Task: estimate the HSE06 result for the (010) LaZn2GaGe surface (No. 44) (8.6 Å thick) (remark: doubtful).
Answer: density of states within about 0.2 eV of the Fermi level 0.396 states/eV per atom

Task: estimate the HSE06 result for the (110) TiNiAg surface (No. 107) (6.7 Å thick).
Answer: density of states within about 0.2 eV of the Fermi level 0.519 states/eV per atom

Task: estimate the LDA result for the (100) CaZn3Al surface (No. 107) (8.3 Å thick).
Answer: density of states within about 0.2 eV of the Fermi level 0.502 states/eV per atom

Task: estimate the HISS result for ZrIr (No. 63).
Answer: density of states within about 0.2 eV of the Fermi level 0.256 states/eV per atom

Task: estimate the vdW-DF3-opt2 result for the (101) surface of Hf2Ti4In2C (I4/mmm) (19.6 Å film).
Answer: density of states within about 0.2 eV of the Fermi level 1.081 states/eV per atom

Q: What does HSE06 give for ScRu2Bi (No. 225)?
A: The density of states within about 0.2 eV of the Fermi level is 0.036 states/eV per atom.

Task: estimate the PBEsol result for CaTaGe (No. 129).
Answer: density of states within about 0.2 eV of the Fermi level 0.488 states/eV per atom

Task: estimate the MS-B86bl result for the (101) surface of Mg4AlSn (P4/mmm) (15.4 Å film) (remark: doubtful).
Answer: density of states within about 0.2 eV of the Fermi level 0.339 states/eV per atom

Q: What does HISS give for the (001) Nb5Ru6Pt surface (No. 71) (12.7 Å thick)?
A: The density of states within about 0.2 eV of the Fermi level is 0.496 states/eV per atom.

Q: What does MS0 give for SnAu (No. 221)?
A: The density of states within about 0.2 eV of the Fermi level is 0.415 states/eV per atom and the mean Fermi velocity is 13.23 10⁵ m/s.

Task: estimate the PBEsol+SOC result for MgTb (Pm-3m).
Answer: density of states within about 0.2 eV of the Fermi level 4.444 states/eV per atom, largest spin moment on one atom 5.713 μB and largest orbital moment on one atom, in size 1.805 μB
In experiments on it, the ordered moment is 7.34 μB (for Tb, 4.2 K, neutron diffraction).

Task: estimate the PBEsol result for the (11-20) La2ZnVO6 surface (No. 148) (11.1 Å thick).
Answer: density of states within about 0.2 eV of the Fermi level 0.405 states/eV per atom and spin polarisation near the Fermi level 99.99 %